{"formula": "TiWS2Se2", "sg": "#164", "case": "+1% biaxial strain in the (0001) plane", "xc": "r2SCAN+D3(BJ)", "density of states within about 0.4 eV of the Fermi level [states/eV per atom]": 0.265, "energy relative to the unstrained cell [meV/atom]": 2.869, "mean in-plane stress, positive in tension [GPa]": 2.271}
{"formula": "Mg3Y3Hg3TlIn2", "sg": "#44", "case": "+2.25% shear strain between [010] and [001]", "xc": "N12", "density of states within about 0.4 eV of the Fermi level [states/eV per atom]": 0.336}
{"formula": "NiAg8In5", "sg": "#38", "xc": "DFT-LDA", "density of states within about 0.4 eV of the Fermi level [states/eV per atom]": 0.345}
{"formula": "TaCu6Al5", "sg": "#65", "xc": "HSE", "density of states within about 0.4 eV of the Fermi level [states/eV per atom]": 0.298}
{"formula": "TaV3Ir2Co4", "sg": "#38", "xc": "r²SCAN", "density of states within about 0.4 eV of the Fermi level [states/eV per atom]": 0.868}
{"formula": "WTiCo8Al2", "sg": "#156", "xc": "GGA-PBEsol", "density of states within about 0.4 eV of the Fermi level [states/eV per atom]": 1.261, "spin polarisation near the Fermi level [%]": -9.38, "largest spin moment on one atom [μB]": 0.777}
{"formula": "Ag5Cu4Ge2Sb", "sg": "#156", "xc": "GGA-PBEsol", "density of states within about 0.4 eV of the Fermi level [states/eV per atom]": 0.345}
{"formula": "WAlO4", "sg": "#65", "xc": "AM05", "density of states within about 0.4 eV of the Fermi level [states/eV per atom]": 0.204}
{"formula": "Pb4Fe3O8Cl", "sg": "P4/mmm", "case": "at 3 GPa", "xc": "WC", "density of states within about 0.4 eV of the Fermi level [states/eV per atom]": 0.388, "spin polarisation near the Fermi level [%]": -46.14, "largest spin moment on one atom [μB]": 3.758, "measured": "Pb4Fe3O8Cl (P4/mmm) at ambient pressure: ordered moment 3.94 μB (for Fe, 10 K, neutron powder diffraction)"}
{"formula": "Ti3TaCo4Cu4", "sg": "#25", "xc": "r²SCAN", "density of states within about 0.4 eV of the Fermi level [states/eV per atom]": 0.893}
{"formula": "Zr4RhGa", "sg": "#124", "xc": "N12", "density of states within about 0.4 eV of the Fermi level [states/eV per atom]": 1.258}
{"formula": "HfMn3Zn8", "sg": "#156", "xc": "r²SCAN", "density of states within about 0.4 eV of the Fermi level [states/eV per atom]": 0.483, "spin polarisation near the Fermi level [%]": -42.68, "largest spin moment on one atom [μB]": 4.059}
{"formula": "ordered Ba0.5Ca0.5Cu4Sb2", "sg": "#12", "xc": "HSE", "density of states within about 0.4 eV of the Fermi level [states/eV per atom]": 0.286}
{"formula": "ordered Sn0.5625Si0.4375", "sg": "#156", "case": "at 2 GPa", "xc": "HSE", "density of states within about 0.4 eV of the Fermi level [states/eV per atom]": 0.107}
{"formula": "Cr4AgZnSe8", "sg": "#216", "xc": "HSE", "density of states within about 0.4 eV of the Fermi level [states/eV per atom]": 0.236, "spin polarisation near the Fermi level [%]": 38.09, "largest spin moment on one atom [μB]": 3.139}
{"formula": "IrRh3Al12", "sg": "#44", "case": "+5.4% shear strain between [100] and [001]", "xc": "BLYP", "density of states within about 0.4 eV of the Fermi level [states/eV per atom]": 0.209}
{"formula": "HfPdAu6", "sg": "C2/m", "case": "C2/m order with 83% unlike pairs", "xc": "r²SCAN", "density of states within about 0.4 eV of the Fermi level [states/eV per atom]": 0.419, "energy relative to the C2/m order with 50% unlike pairs [meV/atom]": 25.92}
{"formula": "Mn3Si2Te6", "sg": "#163", "case": "at 4.5 GPa", "xc": "GGA-PBEsol", "remark": "not the ground state", "density of states within about 0.4 eV of the Fermi level [states/eV per atom]": 0.609, "spin polarisation near the Fermi level [%]": -13.70, "largest spin moment on one atom [μB]": 3.252, "measured": "Mn3Si2Te6 (P-31c) at ambient pressure: ordered moment 4.2 μB (single crystal, for Mn, 4 K, single-crystal neutron diffraction)"}
{"formula": "ordered WTe1.75S0.25", "sg": "#6", "xc": "r2SCAN+rVV10", "density of states within about 0.4 eV of the Fermi level [states/eV per atom]": 0.229}
{"formula": "FeRh2In", "sg": "#123", "case": "spins up-up-down", "xc": "MS0", "density of states within about 0.4 eV of the Fermi level [states/eV per atom]": 0.517, "spin polarisation near the Fermi level [%]": -25.73, "largest spin moment on one atom [μB]": 3.390, "energy relative to the parallel start [meV per Fe atom]": 7.228}
{"formula": "Mn5PdCo6", "sg": "#65", "xc": "r²SCAN", "remark": "doubtful: the average over energy may be far from the value at the Fermi level itself, and can even change the other way", "density of states within about 0.4 eV of the Fermi level [states/eV per atom]": 0.951}
{"formula": "VPtAl", "sg": "#194", "case": "spins ferromagnetic", "xc": "GGA-PBEsol", "density of states within about 0.4 eV of the Fermi level [states/eV per atom]": 1.067, "spin polarisation near the Fermi level [%]": 5.12}
{"formula": "La3Ag2NiGa2Sn", "sg": "#44", "xc": "r²SCAN", "density of states within about 0.4 eV of the Fermi level [states/eV per atom]": 0.619, "energy relative to the Amm2 order [meV/atom]": 3.518}
{"formula": "Sb3Ga3N5As", "sg": "#156", "case": "-0.5% biaxial strain in the (0001) plane", "xc": "N12", "density of states within about 0.4 eV of the Fermi level [states/eV per atom]": 0.235}
{"formula": "NiO", "sg": "#29", "case": "on the lattice of SnO", "xc": "rev-vdW-DF2+SOC", "density of states within about 0.4 eV of the Fermi level [states/eV per atom]": 0.995}
{"formula": "spinel Fe2TiO4", "sg": "#227", "xc": "r2SCAN+rVV10", "density of states within about 0.4 eV of the Fermi level [states/eV per atom]": 0.439, "spin polarisation near the Fermi level [%]": -100, "largest spin moment on one atom [μB]": 3.650, "measured": "Fe2TiO4 (phase not stated): ordered moment 4.2 μB (for Fe, 4.2 K)"}
{"formula": "Zr2Cr2CN3", "sg": "#44", "case": "spins alternating (001) planes", "xc": "vdW-DF-C09", "density of states within about 0.4 eV of the Fermi level [states/eV per atom]": 0.529, "largest spin moment on one atom [μB]": 0.485}
{"formula": "Sc5GeSeS4", "sg": "#12", "xc": "r²SCAN", "density of states within about 0.4 eV of the Fermi level [states/eV per atom]": 0.218}
{"formula": "Nb2RuCu3", "sg": "#194", "case": "on the lattice of Nb2RuAl3", "xc": "HSE", "density of states within about 0.4 eV of the Fermi level [states/eV per atom]": 0.839}
{"formula": "orthorhombic La2CuO4", "case": "+2% biaxial strain in the (001) plane", "xc": "GGA-PBEsol", "density of states within about 0.4 eV of the Fermi level [states/eV per atom]": 0.149, "energy relative to the unstrained cell [meV/atom]": 6.496, "mean in-plane stress, positive in tension [GPa]": 3.976}
{"formula": "SnVPt2Se8", "sg": "P2/m", "xc": "HSE", "density of states within about 0.4 eV of the Fermi level [states/eV per atom]": 0.214, "spin polarisation near the Fermi level [%]": 32.77, "largest spin moment on one atom [μB]": 1.846}
{"formula": "Ca7Bi3O2", "sg": "#139", "case": "on the lattice of Sr7Bi3O2", "xc": "HSE", "density of states within about 0.4 eV of the Fermi level [states/eV per atom]": 0.457}